magnesiochromite (magnesium chromite) was studied in r2SCAN+rVV10, where its volume equals 10.3 Å^3/atom. Measurements on MgCr2O4 (Fd-3m) find a volume of 10.33 Å³/atom (diffraction).